DFT results

When Sr2FeAs2O6 (C2/m, no. 12) is calculated with GAM, the largest single-site spin moment (m_max) is 3.608 Bohr magnetons.
When ordered Mg0.4Cd0.6Se0.4Te0.6 (I-4m2, no. 119) is calculated with HSE06, the formation energy per atom is -0.83 eV atom⁻¹.
When Mn4Pt2CuAg (C222, no. 21) is calculated with SOGGA11 (remark: not the ground state), the density of states within about 0.4 eV of the Fermi energy is 0.650 states/eV per atom, the spin polarization near the Fermi level is -29.18 %, the largest single-site spin moment (m_max) is 3.750 Bohr magnetons and the mixing enthalpy with respect to I-4m2 Mn2PtCu and I-4m2 Mn2PtAg is 8.092 meV per atom.
We ran r2SCAN on the ZrSi2O6(001) surface (C2/c, no. 15) (t_film = 7.6 Å) and found that its electron affinity is 2.74 eV.
We ran PBEsol on a (110)-cut slab of HfTi2Se (~10 Å thick, indexed on the ordered crystal's axes, outermost Ti replaced by V) and found that its mean NN distance is 2.542 angstrom, its thickness excluding van der Waals radii is 8.548 angstrom and its nearest-neighbour distance from a substitution site to the rest of the slab is 2.362 angstrom.
When La3YBi4 (Cmmm, no. 65) is calculated with PBEsol, the density of states within about 0.4 eV of the Fermi energy is 0.198 states/eV per atom.
When the BaPbF6(11-20) surface (R-3, no. 148) (t_film = 7.4 Å) is calculated with HSE06, the surface energy γ is 0.13 J/m^2.
We ran r2SCAN+rVV10 on Sb(Ni) (site 1 of 2) in CsNiF3 (R3m, no. 160) (1 out of 6) (remark: doubtful: the moment doesn't fit the electron count, so bands are partly filled on this k-mesh) and found that its net spin magnetic moment per cell is 1.998 Bohr magnetons and its largest single-site spin moment (m_max) is 1.734 Bohr magnetons.
We ran HSE06 on neutral As(P) in ordered Ga0.4Al0.6P0.2As0.8 (R3m, no. 160) (relative to the pure elements, supercell of 70 atoms) and found that its E_f is 0.06 eV.
We ran r2SCAN on Fe2Co3Pt5 (P4/mmm, no. 123) and found that its volume per atom is 13.6 Å3/atom.
We ran HSE06 on K2MgGeS4 (C2) and found that its a-axis length is 9.803 angstrom, its unit cell dimension b is 8.620 angstrom, its c-axis lattice parameter is 7.035 angstrom, its density is 2.358 g/cm³, its mean NN distance is 2.492 angstrom and its lattice angle β of the conventional cell is 134.0 °.
We ran HSE06 on the (10-11) surface of Rh3Sn4 (R-3m) (3.5 Å film) (remark: doubtful: it includes the strain energy of another functional's geometry) and found that its surface energy γ is 0.96 J/m^2.
When the ordered CdS0.6Te0.4(100) surface (Imm2, no. 44) (t_film = 6.5 Å) is calculated with PBEsol, the surface energy γ is 0.35 J/m^2.
We ran B3LYP+SOC on Zr3WN6 (Cmc2_1, no. 36) and found that its theoretical largest energy gap near the Fermi level is 3.113 eV and its theoretical occupied-unoccupied gap is 3.113 eV.
We ran r2SCAN on the (010) surface of Cd3Hg2S5 (Imm2) (10.3 Å film) and found that its electron affinity is 4.54 eV.
When neutral Mn(As) (site 2 of 2) in MnHfAs2O8 (I-4m2, no. 119) (36 atoms/cell) is calculated with PBEsol+U (remark: not the ground state), the net spin magnetic moment per cell is 17 Bohr magnetons and the largest single-site spin moment (m_max) is 4.680 Bohr magnetons.
When neutral v(Cs) in cubic CsMnCl3 (40 atoms/cell) is calculated with MS0 (remark: doubtful), the net spin magnetic moment per cell is 0.001 Bohr magnetons and the largest single-site spin moment (m_max) is 4.398 Bohr magnetons.
When a freestanding sheet of PtS2Cl2 (C2/m, no. 12) (1L) is calculated with rVV10, the cleavage energy Ecl is 0.35 J/m^2.
When Rb2KAt3 (P-3m1, no. 164) is calculated with BEEF-vdW (remark: doubtful: it includes the strain energy of another functional's geometry), the formation energy per atom is -1.58 eV atom⁻¹.
We ran PBEsol on Cr3S4-type Co3Se4 and found that its volume per atom is 15.3 Å3/atom. In experiments on it, the volume is 16.29 Å³/atom (diffraction).
When Y2ZrN3 (P-3m1, no. 164) is calculated with HSE06, the theoretical energy band gap is 0.00 eV.
We ran r2SCAN on the HfGaAl(100) surface (P4/nmm, no. 129) (t_film = 5.8 Å) (remark: doubtful) and found that its density of states within about 0.2 eV of the Fermi energy is 0.691 states/eV per atom.
When ordered Mg0.8Zn0.2Cu (P4/mmm, no. 123) is calculated with r2SCAN, the a-axis length is 3.090 angstrom and the c-axis lattice parameter is 15.27 angstrom.
When Hf2VTe6 (P-1, no. 2) is calculated with rVV10, the a-axis length is 3.896 angstrom, the unit cell dimension b is 8.323 angstrom and the c-axis lattice parameter is 9.097 angstrom.
When the (11-20) surface of RhCu3Al6 (P3m1) (4.1 Å film) is calculated with PBEsol, the E_vac − EF is 4.69 eV.
When the Ir2Co(100) surface (C2/m, no. 12) (t_film = 9.3 Å) is calculated with r2SCAN+rVV10, the magnetic moment is 1.03 μ_B/atom.
When Sr(Ca) in CaSi2 (I4_1/amd, no. 141) (1 out of 18) is calculated with PBEsol, the density of states within about 0.4 eV of the Fermi energy is 0.284 states/eV per atom.
We ran PBEsol on Pd(Y) in AlB2-type YB2 (1 out of 18) and found that its density of states within about 0.4 eV of the Fermi energy is 0.330 states/eV per atom.
When a freestanding sheet of Hf2TaSe6 is calculated with r2SCAN+SOC (remark: doubtful), the density of states within about 0.4 eV of the Fermi energy is 0.375 states/eV per atom.
When LaNiSi2 (R-3m, no. 166) is calculated with PET-OMat-S (machine-learned potential), the formation energy per atom is -0.78 eV atom⁻¹.
We ran r2SCAN on a neutral Mg vacancy (10-fold site) in Mg4Au2In (R-3m) (28-atom cell) and found that its average outward relaxation of the first-neighbor shell around the defect is -0.148 angstrom and its displacement d_max of the most displaced host atom is 0.529 angstrom.
When neutral In(Sc) in ScHf4In5 (P4/mmm, no. 123) (relative to the pure elements, supercell of 40 atoms) is calculated with MACE-MPA-0 (machine-learned potential), the E_f is 0.87 eV.